Computed values

crystal & symmetry & theory & volume [Å³ per atom] & experiment \\
\hline
orthorhombic sodium amide & Cmcm & r2SCAN+D3 & 8.7 & NaNH2 (Fddd): volume 11.79 Å³/atom (diffraction) \\